Simulation summary

compound, symmetry, system, functional, remark, result, expt.
Ti2GaC MAX phase, P63/mmc, "(11-20) surface, 7.6 Å film", HSE, -, N(E) within ~0.2 eV of EF 0.490 states/eV per atom, -
Ti5Rh4Pt, P4/mmm, "(110) surface, 6.1 Å film", r²SCAN, -, work function φ 4.4 eV, -
Sr5MgIn4, -, "(110) film, about 9 Å thick, with Al for the outermost In", r²SCAN, -, N(E) within ~0.2 eV of EF 0.719 states/eV per atom, -
Mo2AsS2, P21/m, "(010) surface, 9.5 Å film", r²SCAN, -, N(E) within ~0.2 eV of EF 0.357 states/eV per atom, -
CrSeI, P21/m, -, LDA, -, largest atomic spin magnetic moment 3.322 μ_B, -
orthorhombic cadmium metastannate(001), -, 11.0 Å thick, HSE, -, theoretical direct band gap 2.342 eV, bulk CdSnO3 (Pnma): band gap = 3.0 eV (powder)
ZnAl4As4Se, R3m, -, MACE-MPA-0+D3(BJ) (machine-learned potential), -, modulus of rigidity (Hill average) 33.96 GPa; Young's modulus (Voigt–Reuss–Hill average) 89.75 GPa; elastic constant C11 137.5 GPa; elastic constant C12 61.77 GPa; elastic constant C13 51.45 GPa; elastic constant C33 148.9 GPa, -
ZnSnPSb, Cc, -, PET-MAD-S 1.6 (machine-learned potential), -, average volume per atom 27 Å^3/atom, -
KLa2TaO6, R3, "tungsten substituting for tantalum, 1 out of 4", GGA-PBEsol, -, total spin magnetic moment of the cell 1 μ_B; largest atomic spin magnetic moment 0.363 μ_B, -
Ti2W(010), P21/m, 11.2 Å thick, r²SCAN+SOC, doubtful: it includes the strain energy of another functional's geometry, E_surf 2.2 J/m², -
Ca3Y3P3TeS2, Cm, -, MACE-MPA-0 (machine-learned potential), -, average volume per atom 25 Å^3/atom, -
CsMnF4, P4/n, -, r²SCAN+rVV10, -, heat of formation -3.1 eV per atom, -